Simulation summary

MACE-MPA-0 (machine-learned potential) predicts that rhombohedral MoSTe (space group R3m) (remark: doubtful: it includes the strain energy of another functional's geometry) has an E_form of -0.48 eV/atom.
PET-OMat-S (machine-learned potential) gives monoclinic NiCuAl2 (space group P2/m) an average volume per atom of 13.0 Å³/atom.
WC predicts that hexagonal Pb3Ag3AsP2 (space group P-6) has a theoretical VBM–CBM gap of 0.00 eV.
Experiment gives SnO (P4/nmm) a volume of 18.13 Å³/atom (296 K, diffraction). DFT-LDA predicts that orthorhombic SnO (space group Pmn2_1) (remark: doubtful: it relaxed to a cell whose proportions differ from the given one's by over 8%) has an average volume per atom of 16.7 Å³/atom.
DFT-LDA gives P-AuBr a theoretical direct gap Eg,dir of 1.353 eV.
PW91 predicts that monoclinic CsLaNi4As4 (space group C2/m) has an electronic DOS in a window of about ±0.2 eV centered on the Fermi energy of 0.681 states/eV per atom.
GGA-PBE predicts that tetragonal CeVO4 (space group I4_1/amd) ((100) biaxial strain, ε = -0.8%) has a magnetization M of 0.17 μ_B/atom.
rev-vdW-DF2 gives trigonal WTaSTe3 (space group P3m1) an average volume per atom of 24.0 Å³/atom.
PET-OMat-S (machine-learned potential) gives rhombohedral Sn4Te3Se (space group R3m) an average volume per atom of 32.5 Å³/atom.
Experimentally, unstrained TiN (rock-salt (B1), Fm-3m) has a band gap of 0 eV (a metal, no gap). r²SCAN gives TiN ((001) biaxial strain, ε = +1.5%) a theoretical VBM–CBM gap of 0.00 eV.
GGA-PBE predicts that hexagonal Ta3CrFe3Ni9 (space group P-6m2) has a unit cell dimension a of 5.159 Å and a lattice parameter c of 8.364 Å.
In the lab, Ta2O5 (phase not stated) shows a density of 8.2 g/cm³ (given as specific gravity). GGA-PBE gives tetragonal Ta2O5 (space group I4/mmm) a unit cell dimension a of 5.295 Å, a lattice parameter c of 9.631 Å, a ρ of 5.436 g cm⁻³, a ⟨dNN⟩ of 1.923 Å, a shortest Ta–neighbor distance in the first coordination shell of 1.900 Å and a longest Ta–neighbour distance in the first coordination sphere of 1.940 Å.
When NdFeO3 (Pnma) at ambient pressure is measured, the volume is 11.82 Å³/atom (293 K, diffraction). rigid-ion Morse (force field) gives cubic NdFeO3 (space group Pm-3m) (at 10 GPa) (remark: not the ground state) an average volume per atom of 11.4 Å³/atom.
GGA-PBEsol gives orthorhombic KLiAgI3 (space group Pmm2) an E_form of -1.09 eV/atom.
PBEsol+D3 predicts that tetragonal Cs2Pb2Cl3Br3 (space group P-4m2) has an electron effective mass of 0.22 m_e.
GGA-PBEsol predicts that orthorhombic CrFe2 (space group Fmmm) ((001) biaxial strain, ε = +0.5%) has a theoretical VBM–CBM gap of 0.00 eV.
WC gives hexagonal SnGe (space group P6_3mc) an isotropic shear modulus μ (Hill approximation) of 29.32 GPa, a Young's modulus E in the Hill approximation of 74.18 GPa, an energy difference ΔE with respect to the P3m1 phase of -35.13 meV atom⁻¹, a Hill-averaged Poisson ratio of 0.265, an empirically estimated Vickers hardness of 4.427 GPa and a speed of sound (longitudinal, polycrystalline) of 4.104 km s⁻¹.
GGA-PBEsol predicts that Nb2Ti2CN3 (space group Cmmm) (-2.25% uniaxial strain along [001]) has an electronic DOS in a window of about ±0.2 eV centered on the Fermi energy of 0.394 states/eV per atom, a strain energy of 6.336 meV atom⁻¹ and a uniaxial normal stress (compression negative) of -8.715 GPa.
Experiment gives MoN (hexagonal) a density of 9.18 g/cm³ (theoretical (full) density). GGA-PBEsol gives hexagonal MoN (space group P6_3/mmc) a ρ of 9.306 g cm⁻³, a ⟨dNN⟩ of 2.146 Å, a unit cell dimension a of 2.832 Å, a lattice parameter c of 11.30 Å and a shortest interatomic distance involving Mo of 2.131 Å.
GGA-PBE gives Pb2HfTiO6 (space group Amm2) an average volume per atom of 14.0 Å³/atom.
GGA-PBEsol predicts that cubic Ag2CoBi (space group Fm-3m) has a magnetization M of 0.35 μ_B/atom.
GGA-PBE gives RhPtPb4 (space group I422) (+4.5% shear strain between [001] and [110]) a theoretical VBM–CBM gap of 0.00 eV.
PET-MAD-S 1.6 (machine-learned potential) gives monoclinic TaNbMoSi6 (space group P2) (-1% axial strain in the [001] direction) an average volume per atom of 13.9 Å³/atom.
MACE-MPA-0 (machine-learned potential) predicts that tetragonal Hf3Nb2S10 (space group I4/mmm) has an average volume per atom of 19.6 Å³/atom.
RPBE predicts that orthorhombic VNi3Si8 (space group Cmmm) has an electronic DOS in a window of about ±0.4 eV centered on the Fermi energy of 0.451 states/eV per atom.
MACE-MPA-0 (machine-learned potential) predicts that rhombohedral Ni4GeSi3 (space group R3) (remark: without LO-TO splitting) has a maximum zone-center phonon frequency (no LO-TO splitting) of 351 cm^-1.
DFT-LDA predicts that monoclinic MnC2O6 (space group P2_1/c) ((001) biaxial strain, ε = +2.4%) has a magnetization M of 0.33 μ_B/atom.
GGA-PBE predicts that Sr2VSnS6 (space group P-3m1) (at 1.5 GPa) has a theoretical VBM–CBM gap of 0.00 eV.
PET-OMat-S (machine-learned potential) predicts that theta-TaN (space group P-6m2) (remark: without LO-TO splitting) has a maximum zone-center phonon frequency (no LO-TO splitting) of 529 cm^-1.
In experiments on unstrained HfZrSi2O8 (alloy, I41/amd), the highest zone-centre phonon is 1014 cm⁻¹ (Raman spectroscopy). MACE-MPA-0 (machine-learned potential) gives tetragonal HfZrSi2O8 (space group I-4m2) ((001) biaxial strain, ε = +3%) (remark: without LO-TO splitting) a maximum zone-center phonon frequency (no LO-TO splitting) of 934 cm^-1.
HSE gives HgZnSeTe (space group R3m) (-3% biaxial strain in the (10-10) plane, other dimensions held) a theoretical direct gap Eg,dir of 0.679 eV.
HSE06@PBE gives cubic RbTlPtI6 (space group F-43m) (fixed RbKPtI6 cell) a theoretical direct gap Eg,dir of 0.959 eV.